Computed values

Compound; Space group; System; measured; Method; Remark; Result
MnPtO₄ (manganese platinum oxide); I4₁md; -; -; HSE06; -; E_f -1.05 eV atom⁻¹
PbPtPO₆; P312; constrained to the PtPbAsO₆ lattice; -; HSE06; without LO-TO splitting; highest Γ-point phonon frequency 705 cm-1
Zn₃Cd₃S₂Se₄; P3m1; [11̄00] axis strained uniaxially by -1.6%; -; PBEsol; -; "E_strained − E_unstrained 1.080 meV atom⁻¹; uniaxial stress σ (positive in tension) -0.889 GPa"
MgSiN₂; P3m1; -; MgSiN2 (Pna21): bulk modulus = 184 GPa (powder); PET-OMAD-S (machine-learned potential); -; bulk modulus B0 157 GPa
AlGa₂BN₄; P4̄2m; -; -; LDA; without LO-TO splitting; highest Γ-point phonon frequency 768 cm-1
Na₂NiO₂ (sodium nickel oxide); R3̄m; -; Na2NiO2 (Cmc21): volume = 11.84 Å³/atom (diffraction); HSE06; doubtful: it relaxed to a cell whose proportions differ from the given one's by over 8%; mean atomic volume 14.9 Å^3/atom
YGa; Cmcm; on the lattice of YSi; -; HSE06; -; theoretical energy gap 0.00 eV
HfTaN₂ (hafnium tantalum nitride); P6₃/mmc; -; -; r²SCAN; -; mean atomic volume 11.0 Å^3/atom
Ca-Pt-Li compound CaPtLi₂; P4/mmm; -; -; r²SCAN; -; c-axis resistivity scaling figure of merit (ρ0λ) 12.99 10⁻¹⁶ Ω m²
Sc₆In₂O (scandium indium oxide); Fm3̄m; -; -; MACE-MPA-0 (machine-learned potential); -; E_f -0.96 eV atom⁻¹
Mg₆AlGe (magnesium aluminum germanide); P4/mmm; -; -; PET-OMat-S (machine-learned potential); -; "Hill-averaged shear modulus GH 19.90 GPa; Hill-averaged Young's modulus 51.45 GPa; elastic tensor component C11 66.38 GPa; elastic tensor component C12 31.55 GPa; elastic tensor component C13 27.89 GPa; elastic tensor component C33 65.13 GPa"
Sc2GaP; Cmcm; -; -; HISS; -; mean atomic volume 19.4 Å^3/atom
HfSH₂; R3m; -; -; PBEsol; without LO-TO splitting; highest Γ-point phonon frequency 1462 cm-1
Ir3RhIn4; Im-3m; -; -; PET-OMAD-S (machine-learned potential); -; E_f -0.14 eV atom⁻¹
K₂PdS₂ (potassium palladium sulfide); Cmc2₁; -; -; r²SCAN; -; me* 0.80 m₀
LiNaSeO₄; I4̄; -; -; LDA; doubtful: it relaxed to a cell whose proportions differ from the given one's by over 8%; mean atomic volume 14.0 Å^3/atom